{"compound": "Th2N2Se", "space_group": "P-3m1, no. 164", "method": "DD-RSH-CAM", "calculated widest gap near the Fermi level [eV]": 2.594, "calculated gap between filled and empty levels [eV]": 2.594}
{"compound": "Ba2CN2BrI", "space_group": "Cm, no. 8", "system": "oxygen dopant on a nitrogen site (site 1 of 2), sublattice concentration 1/8", "method": "mTASK", "net spin moment of the cell [μB]": 0.989, "largest spin moment on one atom [μB]": 0.038}
{"compound": "Nb5Mo4Cu", "space_group": "P4/mmm", "system": "(110) surface, 9.1 Å film", "method": "r²SCAN", "work function [eV]": 4.51}
{"compound": "HfN (hafnium mononitride)", "space_group": "P6_3/mmc, no. 194", "method": "r²SCAN", "volume [Å³/atom]": 11.5, "experiment": "HfN (Fm-3m): volume = 11.53 Å³/atom (diffraction)"}
{"compound": "elpasolite cesium sodium iron chloride(110) slab", "system": "14.5-Å-thick slab", "method": "GGA-PBEsol", "net magnetic moment [μB/atom]": 0.50}
{"compound": "TiSiC2", "space_group": "P-4m2", "system": "N substituting for C, 1 in 16", "method": "r2SCAN+rVV10", "remark": "doubtful", "net spin moment of the cell [μB]": 0.000, "largest spin moment on one atom [μB]": 0.000}
{"compound": "baddeleyite (zirconium oxide)", "system": "bismuth dopant on a zirconium site, sublattice concentration 1/16", "method": "MACE-MPA-0 (machine-learned potential)", "substitution energy [eV]": 7.21}
{"compound": "orthorhombic gadolinium aluminate", "method": "B3PW91", "calculated widest gap near the Fermi level [eV]": 7.108, "calculated gap between filled and empty levels [eV]": 7.108, "largest spin moment on one atom [μB]": 6.837, "experiment": "optical gap = 7.08 eV (host exciton energy), ordered moment = 6.1 μB (for Gd, below 0.83 of the Néel temperature, neutron diffraction)"}
{"compound": "ZrAuIn", "space_group": "F-43m", "method": "HSE06", "calculated band gap [eV]": 0.69}
{"compound": "Fe2Sc4SiGe3", "space_group": "Cm", "method": "HISS", "net magnetic moment [μB/atom]": 0.48}
{"compound": "Ag2Sn3Se8", "space_group": "C2/m", "method": "mTASK", "calculated gap between filled and empty levels [eV]": 0.000}
{"compound": "HfTiSi4", "space_group": "Pmma, no. 51", "system": "neutral silicon vacancy (site 1 of 4), periodic cell with 48 atoms", "method": "r²SCAN", "density of states within about 0.4 eV of the Fermi level [states/eV per atom]": 0.239}
{"compound": "HfTe(11-20) slab", "space_group": "P-6m2, no. 187", "system": "11.1-Å-thick slab", "method": "LDA", "remark": "doubtful: it includes the strain energy of another functional's geometry", "surface energy [J/m2]": 1.30}
{"compound": "NbAu4", "space_group": "I4/m, no. 87", "method": "LDA", "remark": "doubtful: the average over energy may be far from the value at the Fermi level itself, and can even change the other way", "density of states within about 0.4 eV of the Fermi level [states/eV per atom]": 0.774}
{"compound": "TaNb4Se2S2(001) slab", "space_group": "C2/m, no. 12", "system": "6.9-Å-thick slab", "method": "HSE06", "calculated band gap [eV]": 0.00}
{"compound": "Zr3B4(010) slab", "space_group": "Immm, no. 71", "system": "8.8-Å-thick slab", "method": "GGA-PBEsol", "density of states within about 0.2 eV of the Fermi level [states/eV per atom]": 0.498}